Computed values

crystal, symmetry, system, theory, result, experimental value
BiAs, R3m, "neutral Bi-on-As antisite, 32-atom cell, As-rich", DFT (r2SCAN), E_form 0.51 eV, -
KCrF3, C2/m, -, DFT (LDA), maximum spin magnetic moment on a single atom 3.980 μB, "ordered moment = 3.34 μB (monoclinic perovskite (I112/m), for Cr, 10 K, neutron powder diffraction)"